DFT results

Task: estimate the HSE06@PBE result for a (001) slab of MgO (12.5 Å film).
Answer: calculated Eg^dir 5.256 eV
Experiment gives bulk MgO (Fm-3m) a band gap of 7.6 eV.

Task: estimate the GGA-PBE result for the (11-20) surface of HfZrN2 (P-6m2) (6.3 Å film).
Answer: E_vac − EF 3.78 eV

Q: What does GGA-PBE give for a (010) slab of monoclinic AgCuO2 (No. 12) (5.7 Å film)?
A: The surface energy is 1.01 J/m^2.

Q: What does GGA-PBE give for orthorhombic VB2 (No. 65)?
A: The average DOS within approximately ±0.4 eV of the Fermi level is 0.411 states/eV per atom, the direction-averaged Drude plasma frequency is 5.987 eV and the direction-averaged ρλ is 7.189 10⁻¹⁶ Ω m².

Task: estimate the optB86b-vdW result for rocksalt ZrN.
Answer: calculated bandgap 0.00 eV
In the lab, it shows a band gap of 0 eV (a metal, no gap).

Q: What does DFT-LDA give for a (010) slab of orthorhombic Ni2GeSi (No. 26) (11.2 Å film)?
A: The average nearest-neighbor distance ⟨dNN⟩ is 2.261 Å, the film thickness measured between the outermost atomic centers is 9.770 Å and the smallest interatomic separation is 2.193 Å.

Q: What does GGA-PBE give for cubic Li (No. 225)?
A: The V/N is 20.3 Å^3/atom.
As measured, it has a volume of 21.35 Å³/atom (diffraction).

Q: What does GGA-PBEsol give for a (100) slab of tetragonal Si5C (No. 119) (5.4 Å film, hydrogen-capped)?
A: The ionization energy is 4.09 eV.

Task: estimate the GGA-PBE result for a (0001) slab of hexagonal Cu3Sn (No. 194) (6.5 Å film).
Answer: surface energy 0.92 J/m^2

Q: What does MACE-MPA-0 (machine-learned potential) give for Cd3In (R-3m) (remark: doubtful: it relaxed to a cell whose proportions differ from the given one's by over 8%)?
A: The E_f is 0.02 eV/atom.

Task: estimate the r2SCAN meta-GGA result for tetragonal Cs2BrI (No. 123).
Answer: average electron effective mass 0.31 m_0

Task: estimate the PET-OMat-S (machine-learned potential) result for a (001) slab of Cu (3.6 Å film).
Answer: surface energy 1.62 J/m^2
In the lab, Cu (Fm-3m) shows a mean surface energy of 1.72 J/m² (at melting point).

Q: What does r2SCAN meta-GGA give for a (110) slab of cubic InN (No. 216) (10.6 Å film)?
A: The E_vac − E_CBM is 4.77 eV.
In the lab, InN (P63mc) shows an electron affinity of 5.7 eV.

Q: What does GFN1-xTB (tight binding) give for tetragonal Sn3Si2Ge (No. 119)?
A: The G_VRH is 21.53 GPa, the E_VRH is 58.20 GPa, the C11 is 96.44 GPa, the C12 is 50.72 GPa, the C13 is 54.78 GPa and the C33 is 78.70 GPa.

Q: What does DFT-LDA give for the (010) surface of HfNb2TiC4 (C2/m) (6.3 Å film) (remark: doubtful: it includes the strain energy of another functional's geometry)?
A: The surface energy is 3.78 J/m^2.

Q: What does GGA-PBEsol give for trigonal BaSb2O6 (No. 162)?
A: The lattice constant a is 5.335 Å and the cell parameter along the c axis is 5.750 Å.
In experiments on it, a = 5.304, c = 5.76 Å (lower of two quoted experimental values).